Calculated properties

Pb2ZrTiO6 (space group P4/mmm) / DFT-PBE / volume 13.6 Å^3/atom
Cd2HgS2Se (space group P3m1) / PET-OMat-S (machine-learned potential) / elastic stiffness constant C44 14.05 GPa
Zr2NbHfSi4 (space group #6) / DFT (LDA) / volume 16.3 Å^3/atom
In2NAs (space group #160), uniaxial [0001] strain of +1% / MACE-MPA-0 (machine-learned potential) / energy difference ΔE with respect to the unstrained lattice 0.701 meV/atom / axial stress under uniaxial loading (tensile positive) 1.016 GPa
germanium selenide, two-dimensional crystal / PET-OMat-S (machine-learned potential) (remark: doubtful: it relaxed to a cell whose proportions differ from the given one's by over 8%) / softest optical mode frequency at q = 0 (negative if unstable) 68.56 cm-1
Ta4CN (space group #157), (0001) biaxial strain, ε = +1% / SevenNet-0 (machine-learned potential) / volume 14.0 Å^3/atom
Cs2Ge2Cl3Br3 (space group #8), under 0.5 GPa pressure / DFT-PBEsol / longest Br–neighbour distance in the first coordination sphere 2.700 Å / volumetric strain -2.861 %
TaIrAl2 (space group #119), uniaxial [110] strain of -2.4% / DFT-PBE (remark: doubtful: it includes the strain energy of another functional's geometry) / energy difference ΔE with respect to the unstrained lattice 12.38 meV/atom
hcp nickel / PET-OMat-S (machine-learned potential) (remark: without LO-TO splitting) / maximum zone-center phonon frequency (no LO-TO splitting) 292 cm-1
RuCu3Al8 (space group #21) / PET-MAD-S 1.6 (machine-learned potential) (remark: without LO-TO splitting) / maximum zone-center phonon frequency (no LO-TO splitting) 365 cm-1
Fe7Co (space group #10), +1.6% (100) biaxial strain, out-of-plane dimension fixed / MACE-MPA-0 (machine-learned potential) / energy difference ΔE with respect to the unstrained lattice 9.345 meV/atom / average in-plane normal stress (+ tensile, − compressive) 7.657 GPa
K2Li8TaNbO10 (space group #1) / DFT (LDA) / calculated minimum direct band gap 4.178 eV
cubic lanthanum dihydride / PW91 / volume 15.1 Å^3/atom [lab value: volume 15.17 Å³/atom (diffraction)]
TaTiSi2 (space group #65), (010) biaxial strain, ε = +1.6% / DFT-r2SCAN / density of electronic states g(E) within roughly 0.2 eV on either side of the Fermi level 0.505 states/eV per atom / energy difference ΔE with respect to the unstrained lattice 8.581 meV/atom / average in-plane normal stress (+ tensile, − compressive) 5.640 GPa
SnGeSeTe (space group Amm2) / SevenNet-l3i5 (machine-learned potential) / softest optical mode frequency at q = 0 (negative if unstable) -87.13 cm-1
Ti3Mo3Si5 (space group #8), under 3 GPa pressure / revTPSS / calculated E_gap 0.00 eV
Al2PAs (space group #156) / DFT (LDA) / direction-averaged hole mass m_h (harmonic mean) 0.357 m0
α-cesium lead bromide / PW91 / direction-averaged hole mass m_h (harmonic mean) 0.172 m0 [lab value: CsPbBr3 (Pnma): hole mass 0.24 m_e (single crystal, angle-resolved photoelectron spectroscopy)]
BST50 (space group #38), uniaxial [001] strain of -3% / DFT-PBEsol / cell parameter a 7.928 Å / cell length b 5.606 Å / cell parameter along the c axis 5.438 Å / mass per unit volume 5.726 g/cm^3 / mean NN distance 2.093 Å / shortest bond length from O to its first coordination sphere 1.928 Å
Ba3SrNb2O9 (space group #164), uniaxial [0001] strain of -1% / DFT-PBEsol / cell parameter a 5.930 Å / cell parameter along the c axis 7.583 Å / mass per unit volume 5.964 g/cm^3 / mean NN distance 2.164 Å / shortest bond length from Sr to its first coordination sphere 2.371 Å / longest Sr–neighbour distance in the first coordination sphere 2.371 Å
InAlPSb (space group R3m) / DFT (LDA) / E_f -0.17 eV atom⁻¹
Ge3Ta5C5Sn3 (space group P3m1), at 4 GPa / rev-vdW-DF2 / density of electronic states g(E) within roughly 0.4 eV on either side of the Fermi level 0.527 states/eV per atom
ZrTi2N3 (space group #139) / DFT-PBEsol / cell parameter a 3.077 Å / cell parameter along the c axis 13.01 Å / mass per unit volume 6.173 g/cm^3 / mean NN distance 2.085 Å / shortest bond length from Zr to its first coordination sphere 2.176 Å / longest Zr–neighbour distance in the first coordination sphere 2.212 Å
GeSi5 (space group #119), (110) biaxial strain, ε = -0.5% / DFT-PBEsol (remark: without LO-TO splitting) / maximum zone-center phonon frequency (no LO-TO splitting) 499 cm-1
MnFePtNi (space group #47), uniaxial [100] strain of +2.4%, laterally clamped / WC / magnetic moment 1.79 μB/atom
rhombohedral bismuth ferrite, uniaxial [0001] strain of +2% / DFT (LDA) (remark: not the ground state) / density of electronic states g(E) within roughly 0.2 eV on either side of the Fermi level 0.759 states/eV per atom / near-E_F spin polarization -52.27 % / highest spin magnetic moment among all atomic sites 3.430 Bohr magnetons [lab value: unstrained BiFeO3 (rhombohedrally distorted perovskite, R3c): ordered moment 4.11 μB (single crystal, for Fe)]
AgCuTa2S6 (space group #65) / DFT-r2SCAN / E_f -0.51 eV atom⁻¹
SnGe7 (space group #215) / DFT-PBEsol / volume 24.3 Å^3/atom
B2 ZrRh / optB88-vdW (remark: doubtful) / density of electronic states g(E) within roughly 0.2 eV on either side of the Fermi level 1.063 states/eV per atom / mean magnitude of the group velocity on the Fermi surface 4.739 10⁵ m/s
ZnSnO2 (space group #99), under 2 GPa pressure / PBE+D3(BJ) / volumetric strain -7.102 %
TaNb4N5 (space group P-6m2), +2.4% biaxial strain in the (11-20) plane, other dimensions held / DFT-r2SCAN / calculated E_gap 0.00 eV
MnPtAs (space group #189), FM state / DFT-r2SCAN (remark: doubtful: it includes the strain energy of another functional's geometry) / E_f -0.36 eV atom⁻¹